Simulation summary

compound & symmetry & expt. & functional & result \\
\hline
schafarzikite-type MgSb$_{2}$O$_{4}$ & - & - & DFT (r2SCAN) & dE_g/dT due to thermal expansion at room temperature 0.06 meV/K; thermal-expansion term of the zero-point band-gap renormalisation 23 meV; thermal expansion contribution to the band gap renormalization at room temperature (including zero-point expansion) 32 meV \\
scheelite-type barium tungsten oxide & I4$_{1}$/a, #88 & - & DFT (r2SCAN) & dE_g/dT due to thermal expansion at room temperature 0.00 meV/K; thermal-expansion term of the zero-point band-gap renormalisation 0.00 meV; thermal expansion contribution to the band gap renormalization at room temperature (including zero-point expansion) 1 meV \\
ordered Mg$_{0.5}$Zn$_{0.5}$O & Pna2$_{1}$, #33 & - & DFT (r2SCAN) & dE_g/dT due to thermal expansion at room temperature -0.09 meV/K; thermal-expansion term of the zero-point band-gap renormalisation -36 meV; thermal expansion contribution to the band gap renormalization at room temperature (including zero-point expansion) -48 meV \\
Al$_{2}$CaAs$_{2}$O$_{7}$ & R32, #155 & - & DFT (r2SCAN) & electron-phonon contribution to the band gap temperature coefficient at room temperature (fixed lattice) -1.08 meV/K; electron-phonon zero-point renormalization of the band gap (fixed lattice) -810 meV; constant-volume vibrational band-gap renormalisation at room temperature -1010 meV \\
Sc$_{2}$GeTe$_{4}$ & C2/m, #12 & - & DFT (r2SCAN) & electron-phonon contribution to the band gap temperature coefficient at room temperature (fixed lattice) -0.09 meV/K; electron-phonon zero-point renormalization of the band gap (fixed lattice) -38 meV; constant-volume vibrational band-gap renormalisation at room temperature -54 meV \\
calcium metastannate (CaSnO$_{3}$) & Pnma, #62 & - & DFT (r2SCAN) & rate of change of band-gap energy with temperature at room temperature -1.02 meV/K; band gap ZPR -558 meV; E$_{g}$(300 K) − E$_{g}$(static lattice) -725 meV; temperature-induced bandgap shift from 0 K to 300 K -167 meV; mean optical dielectric constant 3.90 \\
trithorium tetraphosphide (Th$_{3}$P$_{4}$) & I$\bar{4}$3d, #220 & - & DFT (r2SCAN) & dE_g/dT due to thermal expansion at room temperature 0.04 meV/K; thermal-expansion term of the zero-point band-gap renormalisation 6 meV; thermal expansion contribution to the band gap renormalization at room temperature (including zero-point expansion) 15 meV \\
LiNbO3-type zinc tin trioxide & - & - & DFT (r2SCAN) & rate of change of band-gap energy with temperature at room temperature -0.81 meV/K; band gap ZPR -437 meV; E$_{g}$(300 K) − E$_{g}$(static lattice) -574 meV; temperature-induced bandgap shift from 0 K to 300 K -137 meV; mean optical dielectric constant 4.30 \\
ordered In$_{0.125}$Ga$_{0.875}$As & F$\bar{4}$3m, #216 & - & DFT (r2SCAN) & dE_g/dT due to thermal expansion at room temperature -0.12 meV/K; thermal-expansion term of the zero-point band-gap renormalisation -27 meV; thermal expansion contribution to the band gap renormalization at room temperature (including zero-point expansion) -45 meV \\
alpha-anhydrous magnesium sulfate & - & - & DFT (r2SCAN) & electron-phonon contribution to the band gap temperature coefficient at room temperature (fixed lattice) -0.96 meV/K; electron-phonon zero-point renormalization of the band gap (fixed lattice) -784 meV; constant-volume vibrational band-gap renormalisation at room temperature -929 meV \\
ordered In$_{0.5}$Al$_{0.5}$P & I$\bar{4}$2d, #122 & - & DFT (r2SCAN) & electron-phonon contribution to the band gap temperature coefficient at room temperature (fixed lattice) -0.38 meV/K; electron-phonon zero-point renormalization of the band gap (fixed lattice) -79 meV; constant-volume vibrational band-gap renormalisation at room temperature -156 meV \\
high-temperature clinoenstatite (magnesium metasilicate) & - & MgSiO3 (Pbca): electronic permittivity 2.76 (along a, 60 K, polarised infrared reflectance) & DFT (r2SCAN) & rate of change of band-gap energy with temperature at room temperature -0.80 meV/K; band gap ZPR -738 meV; E$_{g}$(300 K) − E$_{g}$(static lattice) -853 meV; temperature-induced bandgap shift from 0 K to 300 K -115 meV; mean optical dielectric constant 2.70 \\
ordered Mg$_{0.75}$Zn$_{0.25}$Se & P$\bar{4}$3m, #215 & - & DFT (r2SCAN) & dE_g/dT due to thermal expansion at room temperature -0.07 meV/K; thermal-expansion term of the zero-point band-gap renormalisation -21 meV; thermal expansion contribution to the band gap renormalization at room temperature (including zero-point expansion) -29 meV \\
Cu3GaAl2Se6 & C2 & - & DFT (r2SCAN) & dE_g/dT due to thermal expansion at room temperature -0.13 meV/K; thermal-expansion term of the zero-point band-gap renormalisation -26 meV; thermal expansion contribution to the band gap renormalization at room temperature (including zero-point expansion) -48 meV \\
InMg$_{2}$CuS$_{4}$ & I$\bar{4}$2m, #121 & - & DFT (r2SCAN) & dE_g/dT due to thermal expansion at room temperature -0.07 meV/K; thermal-expansion term of the zero-point band-gap renormalisation -25 meV; thermal expansion contribution to the band gap renormalization at room temperature (including zero-point expansion) -33 meV \\
2H-copper scandium oxide & P6$_{3}$/mmc, #194 & - & DFT (r2SCAN) & electron-phonon contribution to the band gap temperature coefficient at room temperature (fixed lattice) -0.42 meV/K; electron-phonon zero-point renormalization of the band gap (fixed lattice) -290 meV; constant-volume vibrational band-gap renormalisation at room temperature -372 meV \\